Simulation summary

tetragonal LuNi₂B₂C (100) surface in I4/mmm, 5.1-Å-thick slab by PBEsol → mean distance to the nearest neighbour 1.814 Å, distance between the film's outermost nuclei 3.614 Å, shortest distance between two atoms 1.449 Å
body-centered cubic Au by PBEsol → lattice constant a 3.262 Å, mean distance to the nearest neighbour 2.825 Å, mean distance from Au to its 8 nearest neighbours 2.825 Å
CoCu, (112̄0) thin film, t ≈ 7 Å, outermost Co atoms replaced with Ni by PBEsol → calculated band gap 0.0 eV
rhombohedral Bi₂O₃ (0001) surface in R3̄c, 9.2-Å-thick slab by PBEsol → ionization energy 4.0 eV
spinel ZnIn₂O₄ by PBEsol → lattice constant a 8.922 Å
trigonal ordered Ga₀.₅Al₀.₅As in P3m1, neutral hydrogen interstitial (Hᵢ), 36 atoms per supercell by vdW-DF-cx → calculated gap between filled and empty levels 0.000 eV
hexagonal In₂CO (112̄0) surface in P6̄m2, 5.8-Å-thick slab by LDA (remark: doubtful) → density of states within about 0.2 eV of the Fermi level 0.102 states/eV per atom
orthorhombic PdNiGeSi (100) surface in Pmn2₁, 3.5-Å-thick slab by PBE → density of states within about 0.2 eV of the Fermi level 0.504 states/eV per atom
fcc Co by SevenNet-l3i5 (machine-learned potential) → volume 11 Å³/atom; vs expt.: volume 11.17 Å³/atom (diffraction)
VCr₃O₄Cl₄, 2D sheet by PBE → net moment 0.9 μB/atom
orthorhombic TiSiO₄ in Cmmm by LDA → transverse speed of sound in a polycrystal 5.916 km/s, elastic Debye temperature 946.0 K
monoclinic Al₄SnO₈ in C2/m, neutral oxygen-site vacancy (V_O) (next to 1 Al), 26-atom host supercell, chemical potentials taken from the elemental phases by PBE+D3(BJ) (remark: doubtful: it includes the strain energy of another functional's geometry) → defect formation energy 4.6 eV
CrCo2Si in Fm-3m, (110) surface, 7.9 Å film by optB88-vdW → density of states within about 0.2 eV of the Fermi level 1.013 states/eV per atom, spin polarisation near the Fermi level 59.49 %, largest spin moment on one atom 2.628 μB
TiPtSe₂Te₂, antimony atom occupying a tellurium lattice site (Sb_Te) (next to 3 Ti) in a sheet, 1-in-8 replacement by PBEsol → density of states within about 0.4 eV of the Fermi level 0.394 states/eV per atom
rhombohedral ordered ZnSn₀.₅Ge₀.₅O₃ in R3 by rigid-ion Morse (force field) → bulk modulus 165 GPa
β-Si₃N₄ (0001) surface, 5.9-Å-thick slab by PBE+D3(BJ) → electron affinity 3.9 eV; vs expt.: Si3N4 (amorphous): electron affinity 2.1 eV